Computed values

According to DFT (PBE), β-silicon nitride (P6$_{3}$/m) has an E$_{f}$ of -1.11 eV/atom. In the lab, it shows a formation enthalpy of -828 kJ/mol (powder, 298.15 K, fluorine combustion calorimetry). According to DFT (PBE), ScNbC$_{2}$ (R$\bar{3}$m) (under biaxial strain of +1% in the (0001) plane) has a calculated band gap E$_{g}$ of 0.00 eV. According to vdW-DF-cx, LiNbSe$_{3}$ (R$\bar{3}$c) has an average volume per atom of 22.4 Å3/atom. At the r2SCAN meta-GGA level, InAl$_{2}$P$_{2}$As (P3m1) shows a conduction-band effective mass of 0.35 m_0.